formula	symmetry	system	experiment	method	remark	magnetic moment [μB per atom]
Y₈Fe₅C₁₂ (yttrium iron carbide)	C2/m	-	-	PBE	-	0.23
CrTiCN	Pmmm	+1.5% shear strain between [010] and [001]	-	PBEsol	-	0.00
intermetallic RuCoAg₂	Fm-3m	-	-	WC	-	0.84
Cr2ZrCN2	I4mm	-1.2% biaxial strain in the (001) plane	-	WC	-	0.76
SrCo₂Cr₂O₈ (strontium cobalt chromium oxide)	R-3	-	-	PBE+U	-	0.00
Pb₂FeNbO₆ (lead iron niobium oxide)	P4/mmm	uniaxial strain ∥ [001]: +1%	-	PBE	not the ground state	0.41
inverse Heusler Fe₂NiSi	-	-	saturation moment per atom = 1.025 μB (inverse Heusler, Hg2CuTi type, SQUID magnetometry)	PBEsol	-	1.12
BaMn₃Cr₄O₁₂ (barium manganese chromium oxide)	Im-3	-	-	r2SCAN	-	1.15
TiSi2C2Sn	P3m1	-	-	vdW-DF	-	0.04
neodymium oxychloride	P4/nmm	-	-	r2SCAN	-	1.00
Ni3GaSn	R-3m	-	-	PBE	-	0.00
FeB₂N₃	R32	ferromagnetic (10-10) planes stacked antiferromagnetically	-	PBEsol	-	0.00
cubic rubidium hexafluoromanganate(IV)	-	(111) plane strained biaxially by -0.8%	-	HSEsol	-	0.33
intermetallic MnZn₃	P4/mmm	(001) biaxial strain, ε∥ = +1.6%, ε⊥ = 0	-	LDA	-	0.00
Hf₂CrN₃ (hafnium chromium nitride)	C2/c	-	-	PBE	-	0.33
LiGaVS₄ (lithium gallium vanadium sulfide)	Imma	-	-	PBEsol	-	0.14
intermetallic CoAgCu	P3m1	-	-	r2SCAN	-	0.00
intermetallic Ta₂Mo₄Fe₇	R-3m	-	-	PBE	-	0.00
nickel(II) oxide	R-3m	(0001) plane strained biaxially by -1.5%	-	AM05	-	0.00
intermetallic MnPtNi₂	Pmm2	(010) plane strained biaxially by -2.4%	-	PBE	-	1.20
Lu₃Ni₆Si₂ (lutetium nickel silicide)	Im-3m	-	-	PBE	-	0.00
C14 Laves phase TiFe2	P63/mmc	+2% biaxial strain in the (11-20) plane, other dimensions held	-	PBEsol	-	0.70
SrFe₃O₄ (strontium iron oxide)	R-3c	-	-	PBE+U	-	0.00
CrNbCSi	R3m	-	-	PBEsol	-	0.10
intermetallic TaMnPtAl	F-43m	-	-	WC	-	0.16
K₂MoAgBr₆ (potassium molybdenum silver bromide)	Fm-3m	-	-	revPBE	-	0.30
CrPdOSe	Pm	-	-	LDA	-	0.00
Y₄Fe₉Ge₅ (yttrium iron germanide)	R3m	-	-	PBE	-	0.26
cobalt monosilicide	Pnma	-	-	PBEsol	-	0.09
manganese(II) selenide	Fm-3m	at a pressure of 3 GPa	-	r2SCAN	-	2.48
CdMnSe₂ (cadmium manganese selenide)	R3m	-	-	PW91	-	1.25
MgNiO₂ (magnesium nickel oxide)	R-3m	(0001) plane strained biaxially by -1.2%	-	PBEsol	-	0.00